Calculated properties

Calculations on CaF2 (calcium fluoride) [Fm-3m, No. 225] (-0.75% axial strain in the [110] direction) with GW (G0W0 from PBE) yield a calculated band gap of 10.54 eV. As measured, unstrained CaF2 (Fm-3m) has a band gap of 12.0 eV (298 K).
Calculations on Hf3CrN4 [Pm-3m, No. 221] with r2SCAN yield a volume of 11.1 Å³ per atom.
Calculations on HfTiAg [I4mm] with LDA yield a calculated band gap of 0.00 eV.
With MACE-MPA-0 (machine-learned potential), we obtain for SrMg2As2 [P-3m1, No. 164] a volume of 25.4 Å³ per atom.
With r2SCAN, we obtain for chalcopyrite silver indium telluride a bulk modulus of 44 GPa. When AgInTe2 (I-42d) is measured, the bulk modulus is 34.01 GPa (powder).
With SevenNet-l3i5 (machine-learned potential), we obtain for PbNbO3 [Pm-3m] a bulk modulus of 165 GPa.
With LDA, we obtain for Bi2Te [P-3m1, No. 164] a volume of 33.2 Å³ per atom.
Calculations on Re3Mn3In2C2 [P-4m2, No. 115] (biaxially strained by -4.5% in the (001) plane) with MACE-MPA-0 (machine-learned potential) (remark: not the ground state) yield an energy relative to the unstrained cell of 73.86 meV/atom and a mean in-plane stress, positive in tension of -22.36 GPa.